Calculated properties

Task: estimate the r2SCAN+U result for NiMn₂OsO₆ (space group No. 1).
Answer: maximum on-site magnetic moment 3.84 μ_B, magnetization 0.44 T, unsigned degree of spin polarisation at E_F 100 % and energy of the lowest non-ferromagnetic order relative to the ferromagnetic state -8.4 meV per magnetic atom

Q: What does r2SCAN+U give for NiRh2O6 (space group P42/mnm)?
A: The maximum on-site magnetic moment is 1.42 μ_B, the magnetization is 0.14 T, the unsigned degree of spin polarisation at E_F is 44 % and the energy of the lowest non-ferromagnetic order relative to the ferromagnetic state is 17 meV per magnetic atom.

Q: What does r2SCAN give for MnPt(CN)₃ (space group No. 12)?
A: The maximum on-site magnetic moment is 3.96 μ_B, the magnetization is 0.00 T, the unsigned degree of spin polarisation at E_F is 0.0 % and the energy of the lowest non-ferromagnetic order relative to the ferromagnetic state is -31 meV per magnetic atom.

Task: estimate the HSE06 result for Gd₄C₂H₂Se (space group No. 166).
Answer: maximum on-site magnetic moment 6.97 μ_B and magnetization 0.00 T

Task: estimate the r2SCAN+rVV10 result for CsMn₂P₂ (space group No. 139).
Answer: maximum on-site magnetic moment 3.47 μ_B, magnetization 0.00 T, unsigned degree of spin polarisation at E_F 0.0 % and energy of the lowest non-ferromagnetic order relative to the ferromagnetic state -257 meV per magnetic atom
In experiments on it, the ordered moment is 2.94 μB (for Mn, at 3.5 K, by neutron diffraction, on a powder).

Q: What does r2SCAN give for TiMn (space group No. 221) (remark: the magnetic order is undecided)?
A: The maximum on-site magnetic moment is 2.53 μ_B, the magnetization is 0.40 T, the unsigned degree of spin polarisation at E_F is 76 % and the energy of the lowest non-ferromagnetic order relative to the ferromagnetic state is 0.4 meV per magnetic atom.

Task: estimate the r2SCAN+rVV10 result for RbFeBeAs₂ (space group No. 67).
Answer: maximum on-site magnetic moment 3.00 μ_B, magnetization 0.00 T and energy of the lowest non-ferromagnetic order relative to the ferromagnetic state -334.8 meV per magnetic atom

Q: What does r2SCAN+rVV10 give for ordered Ta₀.₅Nb₀.₅S₂ (space group No. 187)?
A: The maximum on-site magnetic moment is 0.45 μ_B, the magnetization is 0.08 T, the unsigned degree of spin polarisation at E_F is 26 % and the energy of the lowest non-ferromagnetic order relative to the ferromagnetic state is -7.5 meV per magnetic atom.

Q: What does r2SCAN give for Tl₂GaTe₃O₁₂ (space group No. 166)?
A: The maximum on-site magnetic moment is 0.11 μ_B, the magnetization is 0.05 T, the unsigned degree of spin polarisation at E_F is 97 % and the energy of the lowest non-ferromagnetic order relative to the ferromagnetic state is 8.1 meV per magnetic atom.

Task: estimate the r2SCAN+U result for Cr₂O₃F (space group No. 26).
Answer: maximum on-site magnetic moment 2.26 μ_B, magnetization 0.91 T, unsigned degree of spin polarisation at E_F 100 % and energy of the lowest non-ferromagnetic order relative to the ferromagnetic state 14.9 meV per magnetic atom

Task: estimate the r2SCAN+U result for Rb₂HgMnCl₆ (space group No. 225).
Answer: maximum on-site magnetic moment 4.45 μ_B, magnetization 0.00 T and energy of the lowest non-ferromagnetic order relative to the ferromagnetic state -22 meV per magnetic atom

Task: estimate the r2SCAN+U result for Mn₃MoO₆ (space group No. 166).
Answer: maximum on-site magnetic moment 4.02 μ_B, magnetization 0.00 T and energy of the lowest non-ferromagnetic order relative to the ferromagnetic state -164 meV per magnetic atom

Task: estimate the PBE result for LaCo₄B (space group No. 191).
Answer: maximum on-site magnetic moment 1.66 μ_B, magnetization 0.51 T, unsigned degree of spin polarisation at E_F 69 % and energy of the lowest non-ferromagnetic order relative to the ferromagnetic state 26 meV per magnetic atom
Experiment gives it a saturation moment per atom of 0.533 μB (CeCo4B type).

Task: estimate the r2SCAN result for BaNi₂CoO₆ (space group No. 149) (remark: the magnetic order is undecided).
Answer: maximum on-site magnetic moment 0.84 μ_B, magnetization 0.09 T and energy of the lowest non-ferromagnetic order relative to the ferromagnetic state 1 meV per magnetic atom

Task: estimate the r2SCAN+U result for Ni5F12 (space group C2/m) (remark: the magnetic order is undecided).
Answer: maximum on-site magnetic moment 1.65 μ_B, magnetization 0.00 T, unsigned degree of spin polarisation at E_F 0.0 % and energy of the lowest non-ferromagnetic order relative to the ferromagnetic state -3 meV per magnetic atom

Task: estimate the r2SCAN+rVV10 result for CrI2 (space group P-31m).
Answer: maximum on-site magnetic moment 3.97 μ_B, magnetization 0.50 T, unsigned degree of spin polarisation at E_F 100 % and energy of the lowest non-ferromagnetic order relative to the ferromagnetic state 55 meV per magnetic atom
Measurements on CrI2 (Cmc21) find an ordered moment of 2.95 μB (for Cr, 8 K, time-of-flight neutron powder diffraction).

Q: What does r2SCAN give for Tl₅Pd₂F₁₃ (space group No. 139)?
A: The maximum on-site magnetic moment is 1.23 μ_B, the magnetization is 0.00 T and the energy of the lowest non-ferromagnetic order relative to the ferromagnetic state is -393 meV per magnetic atom.

Q: What does r2SCAN give for LaCoRuAs₂ (space group No. 66)?
A: The maximum on-site magnetic moment is 0.87 μ_B, the magnetization is 0.00 T, the unsigned degree of spin polarisation at E_F is 0.0 % and the energy of the lowest non-ferromagnetic order relative to the ferromagnetic state is -2 meV per magnetic atom.

Task: estimate the r2SCAN result for Y₈Co₂Zn₇ (space group No. 10).
Answer: maximum on-site magnetic moment 1.16 μ_B, magnetization 0.04 T, unsigned degree of spin polarisation at E_F 0.0 % and energy of the lowest non-ferromagnetic order relative to the ferromagnetic state 4 meV per magnetic atom

Q: What does r2SCAN+U give for Ba₂TiMoO₆ (space group No. 139)?
A: The maximum on-site magnetic moment is 1.05 μ_B, the magnetization is 0.00 T and the energy of the lowest non-ferromagnetic order relative to the ferromagnetic state is -67.1 meV per magnetic atom.

Task: estimate the r2SCAN result for NiHfN₂ (space group No. 141).
Answer: maximum on-site magnetic moment 1.42 μ_B, magnetization 0.00 T and energy of the lowest non-ferromagnetic order relative to the ferromagnetic state -223 meV per magnetic atom

Task: estimate the r2SCAN+U result for LiFeO2 (space group Pmmn).
Answer: maximum on-site magnetic moment 3.90 μ_B, magnetization 0.00 T and energy of the lowest non-ferromagnetic order relative to the ferromagnetic state -97 meV per magnetic atom
As measured, LiFeO2 (tetragonal, I41/amd) has an ordered moment of 4.5 μB (for Fe, 77 K).

Task: estimate the r2SCAN result for ThMnCoAs₂ (space group No. 139).
Answer: maximum on-site magnetic moment 3.90 μ_B, magnetization 0.00 T, unsigned degree of spin polarisation at E_F 0.0 % and energy of the lowest non-ferromagnetic order relative to the ferromagnetic state -173 meV per magnetic atom

Q: What does r2SCAN give for MnO₂ (space group No. 12) (remark: the magnetic order is undecided)?
A: The maximum on-site magnetic moment is 2.58 μ_B, the magnetization is 0.16 T and the energy of the lowest non-ferromagnetic order relative to the ferromagnetic state is -11 meV per magnetic atom.
Experimentally, MnO2 (P42/mnm) has an ordered moment of 2.34 μB (for Mn).